DFT results

NiAs-type NbS, under 5 GPa by HSE12s => volume 15 Å³/atom [observed: NbS (P63/mmc) at ambient pressure: volume 15.42 Å³/atom (diffraction)]
ordered BaIr2In1.5Ga0.5 (P-4m2, No. 115) by PET-OMat-S (machine-learned potential) (remark: without LO-TO splitting) => highest zone-center phonon 184 cm-1
CrMnO2F2 (Cmmm, No. 65) by optB88-vdW+U => magnetic moment 1.2 μB/atom
C18Br6 (Fdd2), at 1.5 GPa by HSE06+D3(BJ) => lowest optical phonon at the zone centre (negative if imaginary) 18.84 cm⁻¹
Sc4FeAl3 (P4/mmm), +2.4% biaxial strain in the (001) plane by PET-OMat-S (machine-learned potential) => volume 19 Å³/atom
La2Cu6In (P-3m1, No. 164) by DFT (r2SCAN) => volume 18 Å³/atom
MgTiS3 (C2/c, No. 15) by r2SCAN0 => calculated smallest direct gap 3.229 eV
HfSnPtTe6 (P3m1, No. 156) by vdW-DF3-opt2 => volume 29 Å³/atom